{"formula": "orthorhombic BaO₂", "sg": "Pnma", "case": "neutral O vacancy defect (VO) (site 2 of 2), 24-atom cell, O-rich", "xc": "r2SCAN", "defect formation energy [eV]": 0.66}
{"formula": "orthorhombic ordered Ge₀.₅Si₀.₅O₂ (100)", "sg": "Cmmm", "case": "12.3 Å film", "xc": "r2SCAN", "electron affinity [eV]": 4.70}
{"formula": "rhombohedral ordered Zr₀.₅Ti₀.₅N", "sg": "R3̄m", "xc": "LDA", "volume per atom [Å³/atom]": 10.4}
{"formula": "1T-HfS₂", "case": "2D slab, 2 layers", "xc": "r²SCAN+D3(BJ)", "electron effective mass [m0]": 0.46}
{"formula": "rhombohedral AgCuAl₂", "sg": "R3m", "case": "Au substituting for Cu (AuCu), 25% Au", "xc": "PBEsol", "density of states within about 0.4 eV of the Fermi energy [states/eV per atom]": 0.320}
{"formula": "hexagonal ordered Ta₀.₄Nb₀.₆N", "sg": "P6̄m2", "case": "neutral N vacancy defect (VN) (site 1 of 3), 40-atom cell", "xc": "r²SCAN+D3(BJ)-ATM", "density of states within about 0.4 eV of the Fermi energy [states/eV per atom]": 0.161}
{"formula": "monoclinic Y₂ScInAl₈N₁₂", "sg": "Cm", "xc": "PET-OMAD-S (machine-learned potential)", "Voigt–Reuss–Hill shear modulus [GPa]": 79.16, "Hill Young's modulus E_H [GPa]": 205.7, "ω_max(Γ) of the simulation cell [cm⁻¹]": 765.4, "E_mix (ref. YScAl₄N₆ and YInAl₄N₆, both Cm) [meV atom⁻¹]": -1.221, "isotropic Poisson ratio (VRH)": 0.299, "isotropic aggregate V_P [km s⁻¹]": 8.157}
{"formula": "tetragonal YC₂", "case": "neutral C vacancy defect (VC), 24-atom cell, C-rich", "xc": "rSCAN", "remark": "doubtful: it includes the strain energy of another functional's geometry", "defect formation energy [eV]": 0.66}
{"formula": "orthorhombic WReCo₂P₂", "sg": "Pmn2₁", "xc": "SevenNet-l3i5 (machine-learned potential)", "wavenumber of the lowest-lying optical phonon at the Brillouin zone centre (negative if imaginary) [cm⁻¹]": 67.95}
{"formula": "monoclinic Ca₂Si₂As₃Br₃ (010)", "sg": "Cm", "case": "8.2 Å film", "xc": "PBEsol", "electron affinity [eV]": 4.25}
{"formula": "orthorhombic VOCl", "sg": "Pmmn", "case": "under +1.5% of biaxial strain in the (001) plane", "lab value": "VOCl (Pmmn): optical gap 2.1 eV (roughly, at an unstated temperature, by optical absorption, on thin flakes), ordered moment 1.3 μB (for V, roughly, at 2 K, by neutron diffraction, on a powder)", "xc": "PBE0", "calculated largest energy gap near the Fermi level [eV]": 3.321, "calculated gap between the highest occupied and lowest unoccupied levels [eV]": 3.321, "largest atomic spin magnetic moment [μ_B]": 1.876}
{"formula": "trigonal TiPtS₂Se₂", "sg": "P3̄m1", "case": "Fe substituting for Ti (FeTi), 1 in 4", "xc": "rev-vdW-DF2", "lattice parameter a [Å]": 3.579, "unit-cell edge length c [Å]": 10.67, "mean dopant–neighbour distance over the 6 closest atoms [Å]": 2.371, "per-atom volume change ΔV/V_0 [%]": -2.903}
{"formula": "C", "case": "As on a lattice site (AsC) in a sheet, 1 in 32", "xc": "HSE06", "calculated gap between the highest occupied and lowest unoccupied levels [eV]": 0.950, "largest atomic spin magnetic moment [μ_B]": 0.118}
{"formula": "hexagonal ordered Hf₀.₅Zr₀.₅N", "sg": "P6̄m2", "case": "vanadium substituting for Zr, 1 in 9", "xc": "PBEsol", "energy of substitution [eV]": 2.18}
{"formula": "La₂MnGa₆", "case": "(111) thin film, about 10 Å thick (on the ordered crystal's own axes), with Ge for the outermost Ga", "xc": "PBE", "density of states within about 0.2 eV of the Fermi energy [states/eV per atom]": 0.306, "spin polarization around the Fermi energy [%]": -1.00, "largest atomic spin magnetic moment [μ_B]": 3.357}
{"formula": "epsilon-InSe", "sg": "P6̄m2", "case": "neutral Se vacancy defect (VSe) (site 1 of 2), 32-atom cell", "xc": "PBE+D3(BJ)", "average outward displacement of the defect's nearest neighbors [Å]": -0.281, "largest displacement magnitude among host-lattice atoms [Å]": 0.283}
{"formula": "Ag3Cu3In2", "sg": "Pmm2", "xc": "MACE-MPA-0 (machine-learned potential)", "remark": "doubtful: it relaxed to a cell whose proportions differ from the given one's by over 8%", "heat of formation [eV per atom]": 0.16}
{"formula": "orthorhombic Si₂CGe", "sg": "Pmn2₁", "xc": "PBE", "calculated band gap [eV]": 0.00}
{"formula": "delafossite CuInO₂ (112̄0)", "sg": "R3̄m", "case": "6.7 Å film", "xc": "HSE06+D3(BJ)", "calculated direct band gap [eV]": 1.442}
{"formula": "trigonal BiBr₃", "sg": "P3̄1m", "case": "Te substituting for Br (TeBr), 16.7% Te", "xc": "revPBE+D3(BJ)", "net spin magnetisation per cell [μ_B]": 1, "largest atomic spin magnetic moment [μ_B]": 0.486}
{"formula": "ZnSnN2", "sg": "P-6m2", "xc": "PBE+D3", "remark": "doubtful: it includes the strain energy of another functional's geometry", "heat of formation [eV per atom]": 0.32}
{"formula": "trigonal Ga₂Al₂Sb₃As", "sg": "P3m1", "xc": "PBEsol", "crystal density [g/cm³]": 4.826, "nearest-neighbor distance averaged over all atoms [Å]": 2.576, "lattice parameter a [Å]": 4.244, "unit-cell edge length c [Å]": 13.98, "mean Sb–neighbor distance (4 nearest neighbors) [Å]": 2.633, "mean As–neighbor distance (4 nearest neighbors) [Å]": 2.532}
{"formula": "TiAl", "case": "(110) film, about 10 Å thick ({100} on the underlying cubic axes), with Si for the outermost Al", "xc": "PBE", "nearest-neighbor distance averaged over all atoms [Å]": 2.754, "height difference Δz between the highest and lowest atoms [Å]": 7.942, "distance from a substituent to the closest unsubstituted atom of the slab [Å]": 2.701}
{"formula": "pyrite-type CuS₂ (001)", "case": "8.6 Å film", "xc": "PBEsol", "nearest-neighbor distance averaged over all atoms [Å]": 2.151, "distance between the top and bottom atomic planes of the slab [Å]": 6.970, "minimum distance between any two atoms [Å]": 2.044}
{"formula": "orthorhombic Ta₂NbSi₆ (001)", "sg": "C222", "case": "13.2 Å film", "xc": "PBE", "electron work function [eV]": 4.21}
{"formula": "orthorhombic ordered Zr₀.₂₅Ti₀.₇₅O₂", "sg": "Cmmm", "case": "Bi substituting for Ti (BiTi) (site 1 of 2), 1 in 6", "xc": "PBE", "remark": "doubtful", "net spin magnetisation per cell [μ_B]": 0.496, "largest atomic spin magnetic moment [μ_B]": 0.111}
{"formula": "Pb7S2Te5", "sg": "C2/m", "case": "neutral Pb interstitial, 42-atom cell", "xc": "PBEsol", "largest displacement magnitude among host-lattice atoms [Å]": 1.205}
{"formula": "Ga2AlPAs2", "sg": "P3m1", "case": "(11-20) surface, 4.0 Å film", "xc": "PBE", "calculated direct band gap [eV]": 1.887}
{"formula": "bcc Mo (111)", "case": "6.3 Å film", "lab value": "work function 4.36 eV (bcc, single crystal, (111) face)", "xc": "PBE", "electron work function [eV]": 3.93}
{"formula": "NbWC2", "sg": "P4/mmm", "xc": "LAK", "remark": "doubtful: it includes the strain energy of another functional's geometry", "E_mix (ref. NbC and WC, both Fm3̄m) [meV atom⁻¹]": -0.085}
{"formula": "monoclinic ordered Hf₀.₅Zr₀.₅Cl₄", "sg": "P2", "xc": "LDA", "Voigt–Reuss–Hill shear modulus [GPa]": 12.32, "Hill Young's modulus E_H [GPa]": 32.04, "ω_max(Γ) of the simulation cell [cm⁻¹]": 412.0, "isotropic Poisson ratio (VRH)": 0.300}
{"formula": "GaAlAs2", "sg": "Cm", "case": "neutral Ga vacancy (site 2 of 3), 36-atom cell", "xc": "PBEsol+D3(BJ)", "net spin magnetisation per cell [μ_B]": 0.998, "largest atomic spin magnetic moment [μ_B]": 0.279}